crystal	space group	case	theory	remark	result	lab value
Zn7Al	C2/m	neutral Zn vacancy (next to 12 Zn), 32-atom cell, Al-rich	optB88-vdW	doubtful: it includes the strain energy of another functional's geometry	formation energy 0.02 eV	-
Hf10VSnSb4	C2	W substituting for Hf (6-fold site), 1 in 20	PBEsol	-	density of states within about 0.4 eV of the Fermi energy 0.780 states/eV per atom	-
NiCuTe	P4/nmm	-	PBEsol	-	second-order elastic constant C33 197.3 GPa; second-order elastic constant C44 40.33 GPa; Voigt-Reuss-Hill Poisson ratio ν_VRH 0.349; speed of sound (longitudinal, polycrystalline) 4.311 km s⁻¹; vt (polycrystal) 2.075 km s⁻¹; θD from elastic constants 278.6 K	-
La3Ni3Ge2	-	(001) film, about 8 Å thick (on the ordered crystal's own axes), with Sc for the outermost La	BLYP	-	calculated band gap Eg 0.00 eV	-
IrRh₂NiAl₄	R3̄m	-	HSE06	-	density of states within about 0.2 eV of the Fermi energy 0.463 states/eV per atom	-
Al₂B₄N₅As	R3	Zn replacing Al (site 2 of 2), 1 in 8	HSE06	doubtful: it includes the strain energy of another functional's geometry	substitutional energy 3.78 eV	-
PdAg₅Sn₂	P3m1	(112̄0) surface plane, 6.1 Å film	r2SCAN	-	density of states within about 0.2 eV of the Fermi energy 0.294 states/eV per atom	-
CoC₄N₂H₈O₄	C2/m	neutral H interstitial, 38-atom cell, from the pure elements	rVV10	-	formation energy 0.74 eV	-
ScRuIn	P6̄2m	(101̄0) surface plane, 4.4 Å film	r2SCAN	-	surface energy σ 1.35 J/m²	-
Co3Ni5Cu2	P3m1	Pt substituting for Ni (site 2 of 5), 20% Pt	PBEsol+DMFT	-	largest local d moment surviving at long times in the paramagnet 1.216 μ_B; largest unscreened (instantaneous) d-shell local moment 1.751 μ_B	-
ordered Hg₀.₂₅Zn₀.₇₅O	Pmn2₁	Bi replacing Hg, 1 in 4	r2SCAN	-	substitutional energy -0.93 eV	-
RbK₂OCl	P4/mbm	-	r2SCAN-L	-	V/N 27.5 Å³ per atom	-
Ta₂V₂CN₃	P3m1	neutral C interstitial, 32-atom cell, from the pure elements	PBEsol	-	formation energy 1.19 eV	-
Pt2CoRu5Al8	I4/mmm	-	PET-OMat-S (machine-learned potential)	-	V/N 13.6 Å³ per atom	-
lutetium disilicate	P2₁/c	-	HISS	-	calculated Eg^dir 7.615 eV	Lu2Si2O7 (C2/m): optical gap 7.15 eV (10 K, exciton peak in synchrotron VUV luminescence excitation)
Zr₂AgS₄	I4₁/amd	-	PBEsol	-	density of states within about 0.4 eV of the Fermi energy 0.388 states/eV per atom	-
TaRhCoZn	I4̄m2	(100) surface plane, 6.0 Å film	LDA	-	density of states within about 0.2 eV of the Fermi energy 0.939 states/eV per atom	-
Sc₄CS₃	I4/mmm	-	SevenNet-l3i5 (machine-learned potential)	-	E_f -1.63 eV atom⁻¹	-
ordered Sr₀.₇₅Ca₀.₂₅Zn	P4/mmm	La replacing Ca, 1 in 4	HSE06	-	density of states within about 0.4 eV of the Fermi energy 0.612 states/eV per atom	-
RbErO₂	R3̄m	-	OFR2	-	largest atomic spin magnetic moment 2.815 μ_B	-
ordered Ba₀.₅Ca₀.₅Au₅	Pmmm	neutral missing Au atom (site 1 of 5), 24-atom cell, from the pure elements	HSE06	doubtful: it includes the strain energy of another functional's geometry	formation energy 0.60 eV	-
Zr₂Ir	I4/mcm	(101) surface plane, 10.6 Å film	PBEsol	-	surface energy σ 2.00 J/m²	-
TiNb2CN2	I4/mmm	-	rev-vdW-DF2	doubtful: it includes the strain energy of another functional's geometry	E_f -1.20 eV atom⁻¹	-
Mg₂ScTi₃S₈	R3̄m	As replacing S (next to 1 Mg and 3 Ti), 1 in 16	PBEsol	-	substitutional energy 1.72 eV	-
AuBiTe	-	(001) film, about 10 Å thick (on the ordered crystal's own axes), with In for the outermost Bi	LDA	-	calculated band gap Eg 0.00 eV	-
In₃P₂As	Pmn2₁	(100) surface plane, 4.2 Å film	LDA	-	VBM depth below vacuum 5.42 eV	-
scheelite-type LuVO4	I41/a	-	HSE06	-	V/N 11.5 Å³ per atom	LuVO4 (I41/amd): volume 12.80 Å³/atom (298 K, diffraction)
IrNi₃Si₂	Pmc2₁	Fe replacing Ni (next to 8 Ni and 5 Si), 1 in 12	PBEsol	-	density of states within about 0.4 eV of the Fermi energy 0.424 states/eV per atom; spin polarization near the Fermi level -23.12 %; total spin magnetic moment of the cell 1.834 μ_B; largest atomic spin magnetic moment 1.768 μ_B	-
Sr4SiGe3	Pmm2	-	HSEsol	-	density of states within about 0.4 eV of the Fermi energy 0.304 states/eV per atom	-
Mg₄Pt₅Al	P4/mmm	neutral Mg-on-Al antisite, 40-atom cell	r2SCAN+D3(BJ)	-	density of states within about 0.4 eV of the Fermi energy 0.223 states/eV per atom	-
USbTe	P4/nmm	(100) surface, 4.2 Å film	PBEsol+SOC	-	calculated band gap Eg 0.00 eV	bulk USbTe (P4/nmm): band gap 0 eV (a metal, no gap)
FeAl5	I4/mcm	neutral Fe vacancy, 24-atom cell, Al-rich	TM	doubtful: it includes the strain energy of another functional's geometry	formation energy 1.22 eV	-